DFT results

Task: estimate the PBEsol result for the (10-11) surface plane of MgAl2 intermetallic (#164) (7.6 Å thin film).
Answer: mean distance to the closest neighbouring atom 2.834 Å, film thickness measured between the outermost atomic centers 7.487 Å and separation of the closest pair of atoms 2.737 Å

Task: estimate the PBEsol+SOC result for Ge substituting for As in Nb3As (Pm-3n) (25% Ge).
Answer: average DOS within approximately ±0.4 eV of the Fermi level 0.849 states/eV per atom

Task: estimate the LAK result for CaMgRb2F6 (Fm-3m) (remark: doubtful).
Answer: harmonic average of the effective mass of holes over crystal directions 3.247 m_e

Q: What does r²SCAN give for MnCu2SiS4 (#31)?
A: The CBM effective mass is 1.16 m_e.

Q: What does r²SCAN give for CuAl2-type In2Ag(101) surface (8.9 Å thin film) (remark: doubtful)?
A: The average DOS within approximately ±0.2 eV of the Fermi level is 0.327 states/eV per atom.

Task: estimate the PBEsol result for the (100) surface of NbSiAs (P4/nmm) (13.9 Å film).
Answer: average DOS within approximately ±0.2 eV of the Fermi level 0.378 states/eV per atom

Q: What does HSEsol give for a sheet of WMoSe4 (C2/m) (1 layer)?
A: The computed energy band gap is 1.96 eV.
In experiments on Mo0.5W0.5Se2 (monolayer, P63/mmc), the optical gap is 1.63 eV (monolayer, 12 K, photoluminescence).

Task: estimate the vdW-DF-cx result for a neutral O interstitial in W4SeTe7 (Cm) (24-atom cell, from the pure elements) (remark: doubtful: it includes the strain energy of another functional's geometry).
Answer: E_form -1.31 eV

Q: What does PBE give for cubic Heusler GaMn3 (remark: not the ground state)?
A: The average DOS within approximately ±0.2 eV of the Fermi level is 1.233 states/eV per atom, the average Fermi velocity is 1.499 10⁵ m/s, the spin polarisation of the electronic states near the Fermi level is 12.85 % and the highest spin moment of any atom is 1.145 μ_B.
Experimentally, GaMn3 (I4/mmm) has an ordered moment of 3 μB (powder, for Mn, neutron diffraction).

Task: estimate the rev-vdW-DF2 result for a 2D form of GeSb2SeTe3 (#160) (1L) (remark: doubtful).
Answer: ionisation energy 4.72 eV

Task: estimate the PBE+rVV10L result for a Bi-for-Se substitution (Bi_{Se}) (site 3 of 3) in GaIn3TeSe3 (#156) (sublattice concentration 1/12) (remark: doubtful: the moment doesn't fit the electron count, so bands are partly filled on this k-mesh).
Answer: total spin moment per cell 0.586 μ_B and highest spin moment of any atom 0.081 μ_B

Q: What does PBE give for a B-for-Si substitution (B_{Si}) in Ge7Si (#156) (sublattice concentration 1/4) (remark: doubtful: it includes the strain energy of another functional's geometry)?
A: The ΔE_sub is 1.02 eV.

Task: estimate the PBEsol result for a film, in (001) orientation, of chromium oxide (CrO2) (approximately 7 Å thick, with S on the outermost O sites).
Answer: average DOS within approximately ±0.2 eV of the Fermi level 0.334 states/eV per atom, spin polarisation of the electronic states near the Fermi level 95.92 % and highest spin moment of any atom 2.618 μ_B

Q: What does PBE give for a N-for-O substitution (N_{O}) in copper oxide (Cu2O) (#67) (+2.4% (110) epitaxial strain, dopant fraction 1/8)?
A: The ΔE_sub is 2.48 eV.

Q: What does PBE give for hexagonal Na3Sb(0001) surface (4.7 Å thin film)?
A: The ionisation energy is 2.80 eV.
When Na3Sb (P63/mmc) is measured, the ionisation energy is 3.1 eV (film, effective photoemission threshold of photocathode).

Task: estimate the r²SCAN result for a neutral O interstitial in LuTiSi (P4/nmm) (24-atom cell).
Answer: maximum host-atom displacement Δr_max 0.234 Å

Task: estimate the PBE result for MgGeN2(11-20) surface (#160) (8.0 Å thin film).
Answer: ionisation energy 4.96 eV

Q: What does PBE give for a Sr-for-Y substitution (Sr_{Y}) (site 3 of 3) in yttrium scandium nitride (Y3Sc4N7) (#160) (sublattice concentration 1/9) (remark: doubtful: it includes the strain energy of another functional's geometry)?
A: The ΔE_sub is 3.73 eV.

Q: What does PBE give for the (111) surface of Pt (Fm-3m) (4.6 Å film)?
A: The average DOS within approximately ±0.2 eV of the Fermi level is 2.278 states/eV per atom.

Task: estimate the SevenNet-0+D3(BJ) (machine-learned potential) result for a neutral S vacancy (site 1 of 5) in W4S5Te3 (Pm) (24-atom cell, from the pure elements).
Answer: E_form 3.75 eV

Task: estimate the PBE result for an Al-for-Co substitution (Al_{Co}) in cobalt platinum silicide (CoPtSi4) (#166) (sublattice concentration 1/4).
Answer: lattice parameter a 3.998 Å, c-axis length 19.70 Å, mean distance between the dopant and its 8 nearest neighbours 2.564 Å and volume change per atom 4.515 %

Q: What does PBE+D3 give for a (110) film of AlN (about 9 Å thick, with Ga for the outermost Al)?
A: The electron affinity (EA) is 4.16 eV.

Q: What does LDA give for Mg2SiGeAs4 (#82)?
A: The harmonic average of the effective mass of holes over crystal directions is 0.200 m_e and the enthalpy of mixing ΔH_mix from the I-42d end members MgGeAs2 and MgSiAs2 is -0.406 meV/atom.

Task: estimate the HSE06@PBE result for neutral antisite Sn on the Si sublattice (Sn_{Si}) in SnSiO4 (#65) (in-plane biaxial strain of +1%, (001)-oriented ({001} in the tetragonal setting), supercell size 24 atoms).
Answer: computed largest energy gap near the Fermi level 4.127 eV and computed gap between the highest occupied and lowest unoccupied levels 4.127 eV